First-principles data

Formula & Space group & Method & G (polycrystalline average) [GPa] & Young's modulus of a randomly oriented polycrystal [GPa] & Orientation-averaged Poisson's ratio & Single-crystal elastic constant C11 [GPa] & Single-crystal elastic constant C12 [GPa] & Single-crystal elastic constant C13 [GPa] & measured \\
\hline
indium orthovanadate & Cmcm & revTPSS & 40.6 & 104 & 0.279 & 196 & 60.9 & 70.5 & - \\
ErPdBi & F$\bar{4}$3m & PBE+D3 & 42.0 & 109 & 0.298 & 142 & 63.9 & 63.9 & Young's modulus 110 GPa (half-Heusler, polycrystal, PEM) \\
L12 ZrRh$_{3}$ & - & PBE & 113 & 287 & 0.275 & 318 & 160 & 160 & - \\
O3-lithium cobalt dioxide & - & B3LYP & 93.1 & 233 & 0.253 & 399 & 101 & 57.4 & shear modulus 80 GPa (pulse-echo ultrasound), Young's modulus 198 GPa (pulse-echo ultrasound), Poisson's ratio 0.24 (pulse-echo ultrasound) \\
CsCl-type caesium bromide & - & optB88-vdW & 10.4 & 26.1 & 0.250 & 32.6 & 9.8 & 9.8 & shear modulus 9 GPa (polycrystal, 260 K, Hill average computed from single-crystal elastic constants), Young's modulus 22.4 GPa (polycrystal, 293 K, Hill average computed from single-crystal elastic constants), Poisson's ratio 0.27 (isotropic value compiled from measured elastic data), C11 31 GPa (cesium chloride, single crystal), C12 8.4 GPa (CsCl type, single crystal, 298 K) \\
BaMn$_{2}$P$_{2}$ & I4/mmm & LAK & 30.8 & 77.3 & 0.256 & 121 & 17.6 & 28.4 & - \\
beta-palladium monohydride & - & optB86b-vdW & 40.0 & 112 & 0.400 & 215 & 173 & 173 & - \\
rock salt lithium chloride & Fm$\bar{3}$m & RPBE & 16.5 & 41.2 & 0.249 & 40.3 & 20.9 & 20.9 & shear modulus 19.26 GPa (rock salt, 295 K, Hill average of single-crystal constants, ultrasonic pulse), Young's modulus 47.97 GPa (NaCl structure, polycrystal, 298 K, Voigt-Reuss-Hill average of single-crystal constants, from single-crystal elastic constants), Poisson's ratio 0.217 (rock salt, 300 K, Hill average of single-crystal constants, ultrasonic pulse), C11 49.4 GPa (single crystal, 300 K), C12 22.8 GPa (rock-salt, single crystal, 298 K) \\